DFT results

crystal  symmetry  system  functional  result  expt.
Tl2CO  P3m1  -  DFT (PBEsol)  cell parameter a 3.770 Å; c lattice constant 5.911 Å  -
CdSb  Pbca  -  DFT (PBE)  cell parameter a 6.601 Å; lattice constant b 8.414 Å; c lattice constant 8.722 Å; calculated density 6.422 g/cm3; mean nearest-neighbor separation 2.854 Å; shortest interatomic distance d_min 2.853 Å  a = 6.471, b = 8.253, c = 8.526 Å (quoted from Almin, on the paper's own axes), density = 6.66 g/cm³
titanium orthosilicate  Cmmm  substitutional Ta on the Ti site, 1 in 4  DFT (PBE)  cell parameter a 6.358 Å; lattice constant b 6.387 Å; c lattice constant 2.815 Å; average distance from the dopant site to its 6 nearest neighbors 1.988 Å; relative change in volume per atom 1.756 %  -
TiMoP2  Imm2  substitutional Cl on the P site (next to 4 Mo and 2 Ti), 1 in 18  r2SCAN meta-GGA  cell parameter a 3.217 Å; lattice constant b 3.291 Å; c lattice constant 11.18 Å; average distance from the dopant site to its 6 nearest neighbors 2.537 Å; relative change in volume per atom 0.383 %  -
IrPdGe  P31m  substitutional As on the Ge site (next to 3 Ir and 6 Pd), 1 in 9  DFT (PBE)  cell parameter a 6.469 Å; c lattice constant 3.842 Å; average distance from the dopant site to its 9 nearest neighbors 2.670 Å; relative change in volume per atom 0.129 %  -
cubic antiperovskite Ni3GaN  -  -  DFT (PBE)  cell parameter a 3.784 Å; calculated density 7.965 g/cm3; mean nearest-neighbor separation 2.049 Å; average bond length from Ni to its 2 closest atoms 1.892 Å  -
ordered Hf0.25Zr0.25Ti0.5Si2  Cm  -  DFT (PBE)  cell parameter a 7.236 Å; lattice constant b 7.245 Å; c lattice constant 7.314 Å  -
Hf5TiN6  P-3m1  Zr substituting for Hf (site 2 of 3), 1 in 20  DFT (PBE)  cell parameter a 3.191 Å; c lattice constant 15.57 Å; average distance from the dopant site to its 6 nearest neighbors 2.284 Å; relative change in volume per atom 0.122 %  -
WMoSe2Te2  Pm  Sb substituting for Se (site 3 of 4), 6.25% Sb  PBE+D3(BJ)  cell parameter a 6.115 Å; lattice constant b 3.376 Å; c lattice constant 13.18 Å; average distance from the dopant site to its 3 nearest neighbors 2.760 Å; relative change in volume per atom -0.354 %  -
ordered Sn0.25Si0.75  P3m1  -  DFT (PBE)  cell parameter a 4.054 Å; c lattice constant 6.727 Å  -
ordered Si0.5Ge0.5  C2/m  under -1% of biaxial strain in the (11-20) plane ({110} on the underlying cubic axes)  DFT (PBEsol)  cell parameter a 6.721 Å; lattice constant b 3.940 Å; c lattice constant 6.713 Å  -
MnFe2  Cmmm  -  DFT (PBE)  cell parameter a 2.799 Å; lattice constant b 3.977 Å; c lattice constant 12.08 Å; calculated density 8.232 g/cm3; mean nearest-neighbor separation 2.431 Å; shortest interatomic distance d_min 2.431 Å  -
MnSb2Se4  C2/m  substitutional Ti on the Sb site (5-fold site), 25% Ti  rev-vdW-DF2  cell parameter a 13.17 Å; lattice constant b 3.857 Å; c lattice constant 15.28 Å; average distance from the dopant site to its 5 nearest neighbors 2.603 Å; relative change in volume per atom -2.122 %  -
PbGeBr2I2  P2/m  -  rVV10  cell parameter a 6.620 Å; lattice constant b 4.316 Å; c lattice constant 7.562 Å; calculated density 5.330 g/cm3; mean nearest-neighbor separation 2.987 Å; β angle of the conventional unit cell 90.77 °  -
jervisite (NaScSi2O6)  -  -  DFT (PBEsol)  cell parameter a 9.856 Å; lattice constant b 9.030 Å; c lattice constant 5.352 Å; calculated density 3.214 g/cm3; mean nearest-neighbor separation 1.740 Å; β angle of the conventional unit cell 107.3 °  a = 9.844, b = 9.044, c = 5.354 Å (X-ray diffraction, on the paper's own axes)
Sn2Si  Imma  substitutional Al on the Sn site (next to 4 Sn), 1 in 20  r2SCAN meta-GGA  cell parameter a 4.246 Å; lattice constant b 4.373 Å; c lattice constant 18.87 Å; average distance from the dopant site to its 4 nearest neighbors 2.638 Å; relative change in volume per atom -1.416 %  -
ScInGa2Se6  P-3m1  -  r2SCAN meta-GGA  cell parameter a 3.947 Å; c lattice constant 18.44 Å  -
ZrTiN2  R-3m  W substituting for Zr, 12.5% W  DFT (PBEsol)  cell parameter a 3.088 Å; c lattice constant 30.33 Å; average distance from the dopant site to its 6 nearest neighbors 2.212 Å; relative change in volume per atom -1.224 %  -
ordered LiTa0.5Nb0.5O3  Amm2  -  DFT (PBE)  cell parameter a 5.674 Å; lattice constant b 6.635 Å; c lattice constant 7.633 Å  -
GaScAl2O6  R3  Ge substituting for Sc, 1 in 4  DFT (PBEsol)  cell parameter a 4.978 Å; c lattice constant 13.25 Å; average distance from the dopant site to its 6 nearest neighbors 2.109 Å; relative change in volume per atom 0.006 %  -
monoclinic hafnium(IV) oxide  P21/c  -  DFT (PBEsol)  cell parameter a 5.098 Å; lattice constant b 5.174 Å; c lattice constant 5.265 Å  a = 5.117, b = 5.175, c = 5.291 Å (on the paper's own axes)
TiWBSe  P-6m2  -  DFT (PBEsol)  cell parameter a 3.291 Å; c lattice constant 11.69 Å  -
NbVN2  P3m1  -  DFT (PBEsol)  cell parameter a 3.070 Å; c lattice constant 5.687 Å; calculated density 6.147 g/cm3; mean nearest-neighbor separation 1.893 Å; shortest interatomic distance d_min 1.825 Å  -
Hf3Ge3N8  Imm2  O substituting for N (next to 2 Ge and 2 Hf), 1 in 16  r2SCAN meta-GGA  cell parameter a 5.955 Å; lattice constant b 6.307 Å; c lattice constant 8.972 Å; average distance from the dopant site to its 4 nearest neighbors 2.144 Å; relative change in volume per atom 0.446 %  -